First-principles data

rock salt yttrium arsenide (Fm-3m, cubic)
functional: DFT (r2SCAN)
remark: without LO-TO splitting
highest-frequency Γ mode without LO–TO splitting: 177 cm⁻¹

SrBiSe2F, 2D sheet
functional: DFT-PBEsol
E_vac − E_VBM: 5.24 eV

K2Sn2Se5 (C2/c), +2% biaxial strain in the (010) plane, other dimensions held
functional: DFT-PBEsol
CBM effective mass: 0.21 mₑ

Rb2ZnSeSO6 (R-3m, rhombohedral)
functional: SevenNet-0 (machine-learned potential)
volume per atom: 15.9 Å³ per atom

Mg6CdFeO8 (P4/mmm), +1% biaxial strain in the (001) plane, other dimensions held
functional: DFT-PBE
mean distance to the closest neighbouring atom: 2.123 Å
shortest Cd–neighbor distance in the first coordination shell: 2.212 Å
maximum first-shell bond length around cadmium: 2.308 Å

alpha2-trititanium aluminide
functional: DFT-PBE
volume per atom: 16.7 Å³ per atom
expt.: volume 16.72 Å³/atom (300 K, diffraction)

CaCr2F8 (I422, tetragonal)
functional: PBE+U
volume per atom: 13.0 Å³ per atom

AgIn (Pm, monoclinic), (001) biaxial strain, ε = +1.6%
functional: SevenNet-l3i5 (machine-learned potential)
volume per atom: 21.6 Å³ per atom

TiSiC2 (P3m1, trigonal)
functional: PET-OMat-S+D3(BJ) (machine-learned potential)
remark: without LO-TO splitting
highest-frequency Γ mode without LO–TO splitting: 845 cm⁻¹

NiO (nickel(II) oxide) (R-3m, rhombohedral), (0001) biaxial strain, ε = +3%
functional: DFT-PBE
net magnetic moment μ: 0.00 μB/atom

Al2NP (R3m), +1.5% biaxial strain in the (0001) plane
functional: PET-MAD-S 1.6 (machine-learned potential)
volume per atom: 15.2 Å³ per atom

ordered InTe0.5Se0.25S0.25 (P3m1, trigonal)
functional: PET-OMat-S+D3(BJ) (machine-learned potential)
elastic constant C44: 8.37 GPa
ν_VRH: 0.298